Compound & Space group & Case & Functional & Remark & Magnetization M [μB per atom] & observed \\
\hline
Sr$_2$RhO$_4$ & I4/mmm & - & RPBE & - & 0.13 & - \\
Ca$_4$Co$_6$O$_{13}$ & Fmm2 & - & PBE+U & - & 0.00 & - \\
LiBaVF$_6$ & P-31c & - & DFT (r2SCAN) & - & 0.22 & - \\
ZrFe2 & Fd-3m & on the lattice of ZrV2 & DFT (r2SCAN) & - & 1.26 & ZrFe2 (Fd-3m): net moment 1.15 μB/atom (at 4.2 K, from the saturation magnetisation, on a single crystal) \\
VOCl & - & two-dimensional structure, strained -1% along both in-plane axes & DFT (PBEsol) & - & 0.67 & - \\
SmRhIn$_5$ & P4/mmm & - & DFT (PBEsol) & - & 0.82 & - \\
VNbO$_4$ & Cmmm & biaxially strained by +1% in the (001) plane & DFT (PBE) & - & 0.31 & - \\
Ta$_2$Cr$_3$NbC$_6$ & Pmmm & +1.5% [010] uniaxial strain, lateral dimensions fixed & DFT (PBEsol) & - & 0.53 & - \\
CrC2 & P6/mmm & on the lattice of CrB2 & DFT (PBE) & - & 0.71 & - \\
ScVTe$_{10}$ & - & two-dimensional structure & DFT (PBEsol) & - & 0.06 & - \\
AuCo$_2$Sn & P-6m2 & - & DFT (PBE) & - & 0.61 & - \\
TiVO4 & Pmn21 & - & DFT (LDA) & - & 0.17 & - \\
Mn$_2$Pt$_3$Ni$_3$ & P4mm & +3% [100] uniaxial strain, lateral dimensions fixed & DFT (PBEsol) & - & 1.17 & - \\
VTaO$_4$ & P-4m2 & - & AM05 & - & 0.33 & - \\
MgNiO$_2$ & C2/m & biaxially strained by -0.75% in the (001) plane & DFT (PBE) & doubtful & 0.17 & - \\
LaMn$_2$Ge$_2$ & I4/mmm & - & DFT (PBE) & - & 0.82 & saturation moment per atom 0.6 μB (ThCr2Si2 type, powder, 4.2 K, at 20 kOe, Faraday method) \\